Simulation summary

BiBr3 [P21/c] (+1% uniaxial strain along [010], other dimensions held) was studied in vdW-DF2, where its computed smallest direct gap equals 2.423 eV.
Within evGW@r²SCAN, KTlCl4 [I41/a] (+3% biaxial strain in the (100) plane) is found to have a computed smallest direct gap of 6.071 eV.
When unstrained ScNbO4 (monoclinic wolframite-type, P2/c) is measured, the band gap is 4.8 eV (powder, UV-vis diffuse reflectance). ScNbO4 [Cmmm] (-0.8% uniaxial strain along [100]) was studied in DSH, where its computed smallest direct gap equals 4.471 eV.
Nb2Sn3S10 [C2/m] (+1.5% shear strain between [010] and [100]) was studied in HSE06+D3(BJ), where its computed smallest direct gap equals 0.845 eV.
C14Cl8S2 [P21/c] was studied in B3PW91 (remark: doubtful: differences from other cells or methods may come from unequal k-meshes, smearings or other settings), where its computed smallest direct gap equals 3.415 eV.
Hf4TiS5Se5 [P3m1] (+1% biaxial strain in the (0001) plane) was studied in r²SCANh, where its computed smallest direct gap equals 0.854 eV.
ZrHf2PtS8 [P3m1] was studied in RS-DDH, where its computed smallest direct gap equals 1.881 eV.
Within HSE06 hybrid DFT, Ge2Bi2S2Te3 [R3m] (-1.6% biaxial strain in the (0001) plane) is found to have a computed smallest direct gap of 1.097 eV.